According to PET-OMat-S (machine-learned potential), IrCo2Al4 [R-3m, rhombohedral] has an elastic constant C44 of 72.58 GPa, a Poisson's ratio (Hill average) of 0.266, a longitudinal speed of sound in a polycrystal of 5.990 km/s, a transverse speed of sound in a polycrystal of 3.380 km/s and an elastic Debye temperature of 467.8 K.

At the PBEsol level, a (100)-oriented SrTe3 surface [P-42_1m, tetragonal] (7.8 Å slab) shows an ionization potential of 5.24 eV.

At the HISS level, InGaS3 [P6_1, hexagonal] shows a computed widest gap near the Fermi level of 3.790 eV and a computed gap between filled and empty levels of 3.790 eV. Experiment gives InGaS3 (P61) a band gap of 2.73 eV (imaging spectroscopic ellipsometry).

At the r²SCAN level, a neutral Pd vacancy (site 4 of 4) in Ca3MgPd8 [Cm] (36-atom cell) shows a mean outward shift of the defect site's first shell of neighbours of -0.070 Å and a largest shift of a host atom of 0.140 Å.

At the PBEsol level, Zn substituting for Cu (7-fold site) in SrHfCu4Al2 [P-6m2] (1 in 16) shows a density of states within about 0.4 eV of the Fermi level of 0.440 states/eV per atom.

According to r²SCAN, C substituting for N in Ca3N [P63/mcm] (1 in 6) has a substitution energy of 3.18 eV.

At the HSE06 level, a neutral O vacancy defect (v_O) (2-fold site) in SnZnGe2O6 [R3, rhombohedral] (40-atom host supercell, chemical potentials taken from the elemental phases) (remark: doubtful: it includes the strain energy of another functional's geometry) shows a formation energy of 1.73 eV.

At the mTASK level, a sheet of TiSnPtS6 [R3, rhombohedral] (2-layer stack) shows a mean electron effective mass of 1.20 electron masses.

According to DD-PBE0, SiO2 [P1, triclinic] has a computed widest gap near the Fermi level of 10.98 eV and a computed gap between filled and empty levels of 10.98 eV. Experimentally, SiO2 (quartz, P3121) has a band gap of 9.0 eV (approximate).

At the PET-OMAD-S+D3(BJ) (machine-learned potential) level, YScN2 [I41/amd] shows a volume of 12.5 Å³ per atom.

At the r2SCAN+D3(BJ) level, a Br dopant on a Te site (Br_Te) in 1T-HfTe2 [P-3m1, trigonal] (substituted fraction x = 1/18) shows a substitution energy of -0.74 eV.

According to N12, a (110)-oriented Cu4As surface [I4/m, tetragonal] (12.3 Å slab) has a work function of 3.69 eV.

According to LDA, a (10-10)-oriented TiNbSi surface [P-62m, hexagonal] (17.6 Å slab) has a density of states within about 0.2 eV of the Fermi level of 0.744 states/eV per atom.

At the v2-sregTM level, SrRuTeO6 [P312, trigonal] shows a largest spin moment on one atom of 1.460 μB.

At the MACE-MPA-0 (machine-learned potential) level, the (010) surface of In3PSb2 [Cm] (6.7 Å film) shows a surface energy of 0.42 J/m².

At the r²SCAN level, Zn2SnSe3S [Cm, monoclinic] shows a hole mass (harmonic mean over directions) of 0.358 m_e, a median energy of the optical transitions of 5.394 eV and an energy of mixing from Zn2SnSe4 and Zn2SnS4 in the P-42m structure of 3.578 meV/atom.

According to r²SCAN, InAlS2 [Ima2, orthorhombic] has a hole mass (harmonic mean over directions) of 0.605 m_e.

At the PBEsol level, the (10-11) surface of RuPt2Al4 [R-3m] (10.8 Å film) shows a density of states within about 0.2 eV of the Fermi level of 0.394 states/eV per atom.

According to r²SCAN, a (100)-oriented Mg8Bi surface [I4/mmm, tetragonal] (19.4 Å slab) has a surface energy of 0.74 J/m².

At the PET-MAD-S 1.6 (machine-learned potential) level, a neutral Ti vacancy defect (v_Ti) in D019 TiAl3 (Al-rich limit, 48-atom supercell) shows a formation energy of 0.11 eV.

At the MACE-MPA-0+D3(BJ) (machine-learned potential) level, CdZnO2 [Pna2_1, orthorhombic] shows a volume of 14.2 Å³ per atom.

According to PET-OMat-S (machine-learned potential), FeSeS [P2_1/c, monoclinic] has a volume of 15.1 Å³ per atom.

According to PBEsol, a neutral Rb vacancy in RbKMnF6 [F-43m] (36-atom cell) has a net spin moment of the cell of 11 μB and a largest spin moment on one atom of 2.279 μB.

At the HISS level, CaNi2In2 [I4/mmm, tetragonal] shows a computed band gap of 0.00 eV.